Computed values

Calculations on K2SeCl4 (I4/mmm, tetragonal) with PBE0 yield a cell volume per atom of 31.2 Å^3/atom. With DFT (PBEsol), we obtain for CsYIn2I5Br (P1) an E_f of -1.26 eV atom⁻¹. With DFT (PBEsol), we obtain for CuRh (R-3m, rhombohedral) a phonon resistivity ρph perpendicular to c at T = 300 K of 9.130 μΩ cm, a phonon contribution to the c-axis resistivity at 300 K of 9.390 μΩ cm, an electron-phonon interaction constant lambda of 0.334 and an electron mean free path (EMFP) at 300 K of 6.050 nm. Calculations on NbAs (I41md) (-2% biaxial strain in the (110) plane) with r2SCAN meta-GGA yield a cell length a of 3.437 Å, a cell length c of 11.55 Å, a ρ of 8.173 g/cc, an average nearest-neighbor distance ⟨dNN⟩ of 2.574 Å, a shortest As–neighbor distance in the first coordination shell of 2.574 Å and a longest center-to-vertex distance in the As coordination polyhedron of 2.639 Å. When unstrained NbAs (NbAs type, I41md) is measured, a = 3.452, c = 11.68 Å. When unstrained NbAs (tetragonal, I41md) is measured, the density is 7.93 g/cm³. Calculations on Cu3N (P6_322, hexagonal) with r2SCAN meta-GGA (remark: without LO-TO splitting) yield a highest phonon wavenumber at q = 0 (without LO–TO splitting) of 514 cm⁻¹. As measured, Cu3N (cubic anti-ReO3, Pm-3m) has a highest zone-centre phonon of 629.1 cm⁻¹ (film, FTIR reflectivity and transmissivity). Calculations on CdAg2SiSTe3 (Cm, monoclinic) with HSE06 hybrid DFT yield a conduction-band effective mass of 0.14 m₀. Calculations on PtTeO4 (I-4) with r2SCAN meta-GGA yield a frequency of the lowest Γ-point optical mode (negative values denote imaginary frequencies) of 146.2 cm⁻¹. With r2SCAN meta-GGA, we obtain for Zn2HgCdS4 (R3m, rhombohedral) an E_f of -0.72 eV atom⁻¹. Calculations on MoWO6 (R3m, rhombohedral) with DFT (PBEsol) (remark: doubtful) yield an orientationally averaged effective hole mass (harmonic average) of 1.728 m₀. Calculations on YIr2Al3 (P6/mmm) with DFT-LDA yield an E_f of -0.81 eV atom⁻¹. With r2SCAN meta-GGA, we obtain for Al2GaIn3N6 (P3m1, trigonal) (-2.4% biaxial strain in the (0001) plane) a strain energy of 16.02 meV atom⁻¹ and a mean biaxial stress (tension positive) of -8.465 GPa. Calculations on CdCl2-type MgCl2 (+1.8% shear strain between [1-100] and [11-20]) with PBEsol+D3 yield a frequency of the lowest Γ-point optical mode (negative values denote imaginary frequencies) of 162.2 cm⁻¹. Calculations on Rb2K2SeS (Pmn21) (+1% biaxial strain in the (010) plane, other dimensions held) with DFT (PBEsol) yield a frequency of the lowest Γ-point optical mode (negative values denote imaginary frequencies) of 42.55 cm⁻¹, an average high-frequency dielectric constant of 3.701 and a static refractive index n(0) averaged over directions of 1.924. With HSE06 hybrid DFT, we obtain for AlZn2 (I4/mmm, tetragonal) an E_f of 0.07 eV atom⁻¹. Calculations on Ga5P2As2Sb (I-4m2) with r2SCAN meta-GGA yield a B0 of 74 GPa. Calculations on Ti2RuHfN2 (Pm, monoclinic) with r2SCAN meta-GGA yield an E_f of -1.08 eV atom⁻¹. With HSE06 hybrid DFT, we obtain for AlGa3N2P2 (P3m1, trigonal) a cell volume per atom of 15.4 Å^3/atom. Calculations on Ga2AlB3N2Sb4 (Cm) with PBEsol+D3(BJ) (remark: doubtful: it includes the strain energy of another functional's geometry) yield an E_f of 0.11 eV atom⁻¹. Calculations on CrZnAl2 (I-4m2) with r2SCAN meta-GGA (remark: doubtful: a missing or small moment may come from starting with too little spin, or none) yield a frequency of the lowest Γ-point optical mode (negative values denote imaginary frequencies) of 193.5 cm⁻¹. With DFT (PBEsol), we obtain for Sn6STe5 (P-3m1, trigonal) (-1.5% biaxial strain in the (10-10) plane) a frequency of the lowest Γ-point optical mode (negative values denote imaginary frequencies) of -27.87 cm⁻¹. Calculations on Mg6CdZn2W3 (Fmmm, orthorhombic) with PET-OMAD-S (machine-learned potential) (remark: without LO-TO splitting) yield a highest phonon wavenumber at q = 0 (without LO–TO splitting) of 357 cm⁻¹. Calculations on GaInNAs (R3m, rhombohedral) (-1% biaxial strain in the (0001) plane) with DFT (PBEsol) (remark: without LO-TO splitting) yield a highest phonon wavenumber at q = 0 (without LO–TO splitting) of 555 cm⁻¹. Calculations on WZn3N4 (I-42m, tetragonal) with optB86b-vdW yield a theoretical Eg of 2.14 eV. As measured, WZn3N4 (Pmn21) has a band gap of 4.0 eV (powder, diffuse reflectance). With DFT (PBEsol), we obtain for Cd2NH (R-3m) a cell volume per atom of 13.1 Å^3/atom. Calculations on Pd2Nb3 (I4/mmm, tetragonal) (-1.5% biaxial strain in the (001) plane) with PET-OMat-S (machine-learned potential) (remark: without LO-TO splitting) yield a highest phonon wavenumber at q = 0 (without LO–TO splitting) of 223 cm⁻¹. Calculations on GaPt2Al4Si (P-6m2, hexagonal) with HISS yield a cell volume per atom of 15.7 Å^3/atom. With r2SCAN meta-GGA, we obtain for InHg2CuSe4 (I-4, tetragonal) (+1% biaxial strain in the (001) plane, other dimensions held) a frequency of the lowest Γ-point optical mode (negative values denote imaginary frequencies) of 29.50 cm⁻¹. Calculations on Ru5Ge (P2/m, monoclinic) with LAK yield a DOS within ~0.4 eV of EF of 1.007 states/eV per atom. Calculations on CuSbF6 (R-3, rhombohedral) with r2SCAN meta-GGA yield a frequency of the lowest Γ-point optical mode (negative values denote imaginary frequencies) of 64.08 cm⁻¹. Calculations on Zr2TiNi (P4/mmm) with PET-OMat-S (machine-learned potential) yield a cell volume per atom of 18.2 Å^3/atom. Calculations on Sn3Si7 (I-4m2, tetragonal) (+1.5% uniaxial strain along [110]) with SevenNet-l3i5 (machine-learned potential) (remark: without LO-TO splitting) yield a highest phonon wavenumber at q = 0 (without LO–TO splitting) of 424 cm⁻¹. Calculations on Cr2Co (Fd-3m) (-1.5% biaxial strain in the (111) plane) with PET-MAD-S 1.6 (machine-learned potential) (remark: without LO-TO splitting) yield a highest phonon wavenumber at q = 0 (without LO–TO splitting) of 430 cm⁻¹.